Mn3PtPdNi7 (space group Pmmm) (at 1.5 GPa) was studied in DFT (PBEsol), where its magnetization M equals 1.2 μ_B/atom. Pd3Au2Ga2 (space group C2/m) was studied in HISS, where its density of states within about 0.2 eV of the Fermi energy equals 0.256 states/eV per atom. Within N12, FeB-type titanium monosilicide is found to have a calculated band gap E<sub>g</sub> of 0.0 eV. In the lab, it shows a band gap of 0 eV (metallic, no gap). Within r2SCAN meta-GGA, Ni2CdZn2Se5 (space group I-4m2) is found to have a density of states within about 0.2 eV of the Fermi energy of 0.553 states/eV per atom. Within r2SCAN meta-GGA, BaGe<sub>3</sub>Te<sub>4</sub> (space group Pm, #6) is found to have a formation energy of -0.5 eV/atom. Within r2SCAN meta-GGA, aluminium telluride (Al<sub>2</sub>Te<sub>3</sub>) (space group I4<sub>1</sub>md, #109) (under uniaxial strain of +1.2% in the [110] direction) is found to have an average volume per atom of 36 Å³/atom. Within MACE-MPA-0 (machine-learned potential), La<sub>2</sub>Rh<sub>4</sub>CoAs<sub>3</sub> (space group P-4m2, #115) is found to have an average volume per atom of 18 Å³/atom. Within PET-OMat-S (machine-learned potential), Co2Ga2Sn (space group P-3m1) is found to have a Hill-averaged shear modulus G<sub>H</sub> of 49.50 GPa, a Hill-averaged Young's modulus of 130.9 GPa, an elastic stiffness constant C<sub>11</sub> of 189.4 GPa, an elastic stiffness constant C<sub>12</sub> of 91.32 GPa, an elastic stiffness constant C<sub>13</sub> of 74.20 GPa and an elastic stiffness constant C<sub>33</sub> of 248.7 GPa. Co2S (space group Cmcm) (at 8 GPa) was studied in vdW-DF2, where its average volume per atom equals 14 Å³/atom. Within Stillinger-Weber (force field), Cd<sub>3</sub>Zn<sub>2</sub>STe<sub>4</sub> (space group Cm, #8) (2 GPa) is found to have an average volume per atom of 29 Å³/atom. Within SOGGA, ZrNi<sub>4</sub>Sb (space group F-43m, #216) (+2.4% biaxial strain parallel to (001), zero out-of-plane strain) is found to have a density of states within about 0.2 eV of the Fermi energy of 0.643 states/eV per atom, a spin polarization near the Fermi level of -37.50 % and a highest spin moment of any atom of 0.259 Bohr magnetons. Within rMS-RPBEl, V<sub>4</sub>CrFe<sub>3</sub> (space group P4/mmm, #123) is found to have a magnetization M of 0.2 μ_B/atom. Within rVV10, C6H22Br4N2Sn (space group P-1) is found to have a bulk modulus B of 14 GPa. Ti<sub>2</sub>Au<sub>2</sub>AlGa (space group P-4m2, #115) was studied in HSE06 hybrid DFT, where its average volume per atom equals 18 Å³/atom. Within DD-RSH-CAM, gamma-trisilicon tetranitride (ε<sub>biax</sub> = +3% in the (111) plane) is found to have a calculated band gap E<sub>g</sub> of 4.6 eV. Experiment gives unstrained Si3N4 (cubic spinel, Fd-3m) a band gap of 4.8 eV (powder, soft X-ray absorption and emission spectroscopy). Sn<sub>2</sub>BiSbTe<sub>5</sub> (space group P1, #1) (P1 configuration, 67% heteroatomic pairs) was studied in LAK, where its reflectance (589 nm) equals 60.15 %, its real refractive index (589 nm) equals 3.689, its extinction coefficient at 589 nm equals 3.879, its real refractive index (193 nm) equals 1.353 and its extinction coefficient at 193 nm equals 1.260.